Computed values

According to PET-OMAD-S (machine-learned potential), Hf5Te4 (space group I4/m) (+1.5% shear strain between [001] and [100]) has an E_strained − E_unstrained of 0.923 meV/atom and a shear stress of 0.837 GPa.

At the vdW-DF-cx level, VSnTiS6 (space group Cm) shows a theoretical E_gap of 0.00 eV.

According to HSE06, As1 B7 N3 P3 (space group #44) (under 4 GPa) has a theoretical E_gap of 1.08 eV.

According to optPBE-vdW, the lead oxide PbO (space group #225) has a longitudinal wave speed cL in a polycrystal of 3.714 km s⁻¹, a speed of sound (shear waves, polycrystal) of 1.951 km s⁻¹ and a θD from elastic constants of 246.2 K.

At the HSE06+D3(BJ) level, C14H12N2Se4 (space group #2) (remark: doubtful: it includes the strain energy of another functional's geometry) shows a formation energy from the elements of 0.09 eV atom⁻¹.

At the MACE-MPA-0 (machine-learned potential) level, intermetallic V4FeIr5 (space group #123) shows a formation energy from the elements of -0.41 eV atom⁻¹.

At the MS0 level, intermetallic Ti5Ni3 (space group #123) (biaxially strained by -1.2% in the (001) plane) shows a D(E) averaged from about 0.2 eV below to about 0.2 eV above EF of 0.890 states/eV per atom.

At the r²SCAN level, Sr2CuO2Cl2 (space group I4/mmm) (+1% uniaxial strain along [110]) shows a theoretical E_gap of 0.00 eV. Measurements on unstrained Sr2CuO2Cl2 (I4/mmm) find an optical gap of 2.0 eV (roughly, at the peak of the charge-transfer exciton, at an unstated temperature, from the optical absorption spectrum).

According to PBEsol, the barium praseodymium ruthenium oxide Ba2PrRuO6 (space group #123) (+4.5% axial strain along [100] at fixed cross-section) has a theoretical E_gap of 0.00 eV.

According to vdW-DF3-opt2, Sr6Ca6SnSi5 (space group P-6) (+0.75% biaxial strain in the (0001) plane) has an E_strained − E_unstrained of 0.776 meV/atom and a mean in-plane normal stress in the tension-positive convention of 0.552 GPa.

According to PET-OMat-S (machine-learned potential), the manganese zinc scandium selenide MnZnSc4Se8 (space group #216) has a longitudinal wave speed cL in a polycrystal of 4.482 km s⁻¹, a speed of sound (shear waves, polycrystal) of 2.250 km s⁻¹ and a θD from elastic constants of 258.6 K.

According to TM, ZrTiGe2O8 (space group I-4) (remark: doubtful) has a CBM effective mass of 6.92 m₀.

According to rVV10, C4H12Br4FeAs (space group #216) has a volume per atom of 14.9 Å^3/atom.

According to MS0, BaPb3S4 (space group P4/mmm) has a hole effective mass (harmonic mean over directions) of 0.172 m₀.

At the PET-MAD-S 1.6 (machine-learned potential) level, Ag12Ga3Au (space group Fmm2) (remark: without LO-TO splitting) shows a highest-frequency Γ mode without LO–TO splitting of 163 cm-1.

At the r²SCAN level, SrCd6ZnAg3 (space group Amm2) (at 2 GPa) shows a D(E) averaged from about 0.4 eV below to about 0.4 eV above EF of 0.377 states/eV per atom.

At the PET-OMat-S (machine-learned potential) level, Cu3 Mg2 Si4 Sr2 Zn1 (space group #8) shows a volume per atom of 18.9 Å^3/atom.

At the r²SCAN level, intermetallic Mn5Pt4Au (space group #123) (remark: not the ground state) shows a volume per atom of 15.3 Å^3/atom.

At the vdW-DF-cx+U level, the lanthanum copper oxide LaCu2O4 (space group #88) shows a net magnetization of 0.10 μB/atom.

According to PET-OMAD-S (machine-learned potential), the gold copper bromide AuCuBr6 (space group #147) has a volume per atom of 26.1 Å^3/atom.

According to PBEsol, intermetallic Mn2Co3Pt4Ni3 (space group #10) (under biaxial strain of +4.5% in the (001) plane, other dimensions fixed) has a net magnetization of 1.38 μB/atom.

According to DD-r²SCANH, PbH4 (space group C2/c) (at 1 GPa) has a theoretical E_gap of 6.19 eV.

At the HSE06 level, Cd3 Mg3 Se2 Te4 (space group #156) shows a theoretical Eg (direct) of 1.747 eV.

At the WC level, intermetallic Co2PtNi3 (space group #156) (biaxially strained by -1.2% in the (0001) plane) shows a net magnetization of 0.94 μB/atom.